First-principles data

At the GLLB-SC level, Mg2ZnO3 (No. 139) shows a conduction-band effective mass of 0.35 m0. At the GFN1-xTB (tight binding) level, GaAl2P2As (No. 44) shows a V/N of 21.8 Å³/atom. According to PET-OMAD-S (machine-learned potential), yttrium orthoniobate (No. 14) (-1.5% biaxial strain in the (100) plane) has a total energy per atom referenced to zero strain of 5.413 meV/atom and an average in-plane normal stress (+ tensile, − compressive) of -4.483 GPa. At the HSE06@PBE level, hafnium(IV) silicate (No. 164) shows a calculated direct gap Eg,dir of 5.426 eV. According to DFT-PBEsol, ScCu2InO4 (No. 12) (+3% uniaxial strain along [001], other dimensions held) (remark: doubtful) has an average electronic part of the relative permittivity of 5.707 and a directionally averaged long-wavelength refractive index of 2.389. According to DFT (LDA), SrLa (No. 221) has a V/N of 39.7 Å³/atom. According to WC, a 2D sheet of In3Al2GaSe6 (+2.25% biaxial strain in its plane) (remark: doubtful) has a VBM depth below vacuum of 6.08 eV. According to DFT (r2SCAN), AuIn4 (No. 68) (+2% biaxial strain in the (010) plane) has a V/N of 25.3 Å³/atom. At the DFT-PBE level, Mg2SnSiN4 (No. 5) (+3.6% biaxial strain in the (001) plane, other dimensions held) shows a reciprocal of the direction-averaged inverse hole effective mass of 5.136 m0, a total energy per atom referenced to zero strain of 32.42 meV/atom and an average in-plane normal stress (+ tensile, − compressive) of 10.90 GPa. According to DFT-PBE, Li2Be2CTe (P4mm) has a lowest zone-centre optic mode frequency (negative when imaginary) of 70.95 cm-1. According to DFT (r2SCAN), HfTi7N8 (No. 10) (-1.5% biaxial strain in the (100) plane) has a DOS within ~0.4 eV of EF of 0.388 states/eV per atom, a total energy per atom referenced to zero strain of 8.892 meV/atom and an average in-plane normal stress (+ tensile, − compressive) of -9.860 GPa. According to MACE-MPA-0 (machine-learned potential), In3P2Sb (No. 156) (remark: without LO-TO splitting) has a highest-frequency Γ mode without LO–TO splitting of 312 cm-1. In the lab, In3P2Sb (alloy, F-43m) shows a highest zone-centre phonon of 295 cm⁻¹ (film, room-temperature Raman scattering). According to DFT-PBE, TaNbP2 (No. 156) (remark: doubtful) has a DOS within ~0.2 eV of EF of 0.412 states/eV per atom. According to revPBE, Ru2PtNiAl4 (No. 123) (remark: doubtful: it includes the strain energy of another functional's geometry) has a formation energy of -0.76 eV atom⁻¹. At the DFT-PBE level, a sheet of Ga3Se2S (+1.5% biaxial strain in its plane) shows a VBM depth below vacuum of 5.89 eV. According to DFT-PBEsol, WMoN2 (No. 187) (+2.4% shear strain between [1-100] and [0001]) has a mean distance to the closest neighbouring atom of 2.140 angstrom, a minimum first-shell distance around N of 2.132 angstrom and a longest N–neighbour distance in the first coordination sphere of 2.208 angstrom. At the DFT-PBE level, Cd2SeTe (No. 156) (+3% biaxial strain in the (0001) plane) (remark: without LO-TO splitting) shows a highest-frequency Γ mode without LO–TO splitting of 161 cm-1. At the rev-vdW-DF2 level, SbTaS4 (P-6m2) shows a V/N of 21.0 Å³/atom. According to DFT-PBEsol, boron subphosphide (No. 166) (-1% biaxial strain in the (10-10) plane) has a static dielectric constant κ of 7.9. At the DFT (LDA) level, InB3Al2N6 (No. 8) shows a conduction-band effective mass of 0.45 m0. At the DFT-PBE level, K3Cl2Br (No. 71) shows a lowest zone-centre optic mode frequency (negative when imaginary) of 64.08 cm-1 and an average electronic part of the relative permittivity of 2.358. According to DFT-PBEsol, SnSi4C (P3m1) (-1.6% biaxial strain in the (0001) plane) has a DOS within ~0.2 eV of EF of 0.265 states/eV per atom and an average in-plane normal stress (+ tensile, − compressive) of -0.999 GPa. At the PBE+D3(BJ) level, PbMgSSe (P-6m2) shows a formation energy of -0.68 eV atom⁻¹. At the rSCAN level, Hf3N2O3 (No. 63) (at 2 GPa) shows a calculated direct gap Eg,dir of 3.906 eV.